DFT results

Within revTPSS, CuLaOSe [P4/nmm, #129] is found to have a calculated E_g (direct) of 1.52 eV. Experiment gives it a band gap of 2.8 eV (ZrCuSiAs type).
rutile F₂Mn (geometry: r2SCAN+U) was studied in G0W0 from r2SCAN+U, where its calculated E_g (direct) equals 6.55 eV. In experiments on it, the band gap is 9.0 eV (rutile).
defect chalcopyrite Ga₂Se₄Zn [I-4, #82] (based on the r2SCAN crystal structure) was studied in HSE06 hybrid DFT, where its calculated E_g (direct) equals 2.52 eV. In the lab, it shows a band gap of 2.2 eV (defect chalcopyrite, 298 K, approximate).
BaS₅Sn₂ [Pccn, #56] (structure relaxed with r2SCAN+rVV10) was studied in r2SCANh, where its calculated E_g (direct) equals 2.62 eV.
Within SCAN, Ca4Al6WO16 [I-43m] is found to have a calculated E_g (direct) of 4.41 eV.
Within DFT-LDA, AgI₃O₉Pd [P-1, #2] is found to have a calculated E_g (direct) of 1.54 eV.
Within GLLB-SC, Ba₂S₄Zr [I4/mmm, #139] (structure relaxed with r2SCAN+rVV10) is found to have a calculated E_g (direct) of 1.86 eV.
OTl₂ [R-3m, #166] was studied in HSE06 hybrid DFT, where its calculated E_g (direct) equals 1.38 eV.
Within PBE+D3, K2ZnSn2Se6 [P4/ncc] is found to have a calculated E_g (direct) of 1.52 eV.
Within HISS, Cd₂Sb₂Sr [P-3m1, #164] (structure relaxed with r2SCAN+rVV10) is found to have a calculated E_g (direct) of 0.90 eV.
Within revPBE+D3, Au₂K₂S₄Sn [P-1, #2] is found to have a calculated E_g (direct) of 1.93 eV.
zincblende TeZn (structure relaxed with r2SCAN+rVV10) was studied in r2SCANh, where its calculated E_g (direct) equals 2.43 eV. In experiments on it, the band gap is 2.26 eV.